Calculations on Al2Cu2Co [I4mm] with PBEsol+DMFT yield a maximum dynamically screened moment of a d shell in the paramagnetic state of 0.312 μB, a largest instantaneous d-shell magnetic moment of 1.383 μB and a quasiparticle mass enhancement 1/Z of 1.387.

Calculations on Ti3TeSe2 [C2/m] with HLE17 yield a mean density of states in a window of roughly ±0.4 eV centred on EF of 0.740 states/eV per atom.

Calculations on ordered Al0.75Ga0.25Sb0.25As0.75 [R3m] with DFT-LDA yield a reciprocal of the direction-averaged inverse hole effective mass of 0.166 m0 and an excess enthalpy over a mechanical mixture of P-43m Al3GaSb4 and P-43m Al3GaAs4 of 24.91 meV atom⁻¹.

With HSE06+D3(BJ), we obtain for an isolated sheet of ReMo2S5Te [Cm] (thickness 1 layer) (remark: doubtful) a work function Φ of 4.87 eV.

Calculations on GaAgSc(11-20) [P6_3/mmc] (6.7 Å thick film) with GAM yield a work function Φ of 4.15 eV.

Calculations on Pt6Al6Nb3Ti [Pmm2] with PET-OMAD-S (machine-learned potential) yield a compression modulus of 172 GPa.

Calculations on HgPb2S2I2 [C2/m] with r²SCAN yield a calculated minimum direct band gap of 2.545 eV.

Calculations on Zn5NiTi2 [I4/mmm] with GGA-PBEsol yield a lowest Γ-point phonon frequency excluding acoustic modes (imaginary reported as negative) of 123.6 cm-1.

With GGA-PBEsol, we obtain for barium iridium trioxide(10-10) [P6_3mc] (14.8 Å thick film) a specific surface energy of 0.48 J/m^2.

With MACE-MPA-0+D3(BJ) (machine-learned potential), we obtain for rubidium hexachlorozirconate [I4/m] a V/N of 29.8 Å³/atom. Measurements on Rb2ZrCl6 (Fm-3m) find a volume of 29.29 Å³/atom (diffraction).

With MACE-MPA-0 (machine-learned potential), we obtain for the neutral O vacancy (site 5 of 6) in ZnLiBO3 [P-1] (48-atom cell, chemical potentials of the pure elements) a defect formation energy of 5.49 eV.

Calculations on copper aluminum selenide(101) [P4_2/m] (12.5 Å thick film) with HSE yield an ionization energy of 6.59 eV.